Computed values

At the HSE06 hybrid DFT level, Cd15CaO16 (Im-3m, cubic) shows a calculated band gap of 1.1 eV.
At the HSE06 hybrid DFT level, Cu2MgSnSe4 (I-4) shows a calculated band gap of 1.0 eV.
At the r2SCAN meta-GGA level, V5Tl3O14 (P31m, trigonal) shows a calculated band gap of 2.1 eV.
According to r2SCAN meta-GGA, TlY6S4 (Cmcm) has a calculated band gap of 0.0 eV.
According to HSE06 with spin-orbit coupling, Pb2O3 (P2_1/c, monoclinic) has a calculated band gap of 2.0 eV.
At the HSE06 hybrid DFT level, Ba2ZnV2O8 (P21/c) shows a calculated band gap of 5.2 eV.
According to HSE06 hybrid DFT, ZrTe4 (I41/a) has a calculated band gap of 1.1 eV.
According to r2SCAN+rVV10, AgZr2 (I4/mmm, tetragonal) has a calculated band gap of 0.0 eV.
At the HSE06 hybrid DFT level, perovskite GaYO3 (Pnma, orthorhombic) shows a calculated band gap of 5.8 eV.
According to HSE06 hybrid DFT, WGdO4Br (P-1, triclinic) has a calculated band gap of 3.7 eV.
At the DD-r2SCANH with spin-orbit coupling level, ordered Cd0.75Zn0.25Se (P-43m, cubic) shows a calculated band gap of 1.9 eV.
According to r2SCANh, ordered CdTe0.8Se0.2 (P3m1, trigonal) has a calculated band gap of 1.3 eV. Measurements on CdTe0.8Se0.2 (alloy, F-43m) find a band gap of 1.43 eV (photoluminescence).
According to r2SCAN+U, NiCu23O24 (P-1, triclinic) has a calculated band gap of 0.8 eV.
At the HSE06 hybrid DFT level, monoclinic FePO4 (P2_1/c, monoclinic) shows a calculated band gap of 4.2 eV.
According to HSE06 hybrid DFT, YAg4Ir3(SO4)8 (C2/m) has a calculated band gap of 3.5 eV.
At the r2SCAN meta-GGA level, Ti3HSiO (Cmcm, orthorhombic) shows a calculated band gap of 0.0 eV.